Calculated properties

calcium tin oxide (space group C2/m, no. 12) was studied in r2SCAN, where its cell volume per atom equals 14 Å³ per atom. Experiment gives CaSnO3 (Pm-3m) a volume of 10.97 Å³/atom (diffraction).